α-germanium(II) selenide (Pnma), atomically thin sheet, 3L by PBE0@PBE -> electron affinity (EA) 3.10 eV [observed: GeSe (Pnma): electron affinity = 4.27 eV (ionisation energy less the band gap)]
Ti4CN3 (C2/m), (010) surface, 7.5 Å film by LDA -> workfunction 3.58 eV
tetragonal SnSi₇Ge₈ (I-4m2), neutral Ge(Si) (site 1 of 2), relative to the pure elements, supercell of 32 atoms by GGA-PBE (remark: doubtful: it includes the strain energy of another functional's geometry) -> defect formation enthalpy ΔH_f 0.01 eV
monoclinic MoW₂GeSi₅ (Cm) by PET-OMAD-S (machine-learned potential) -> E_form -0.42 eV/atom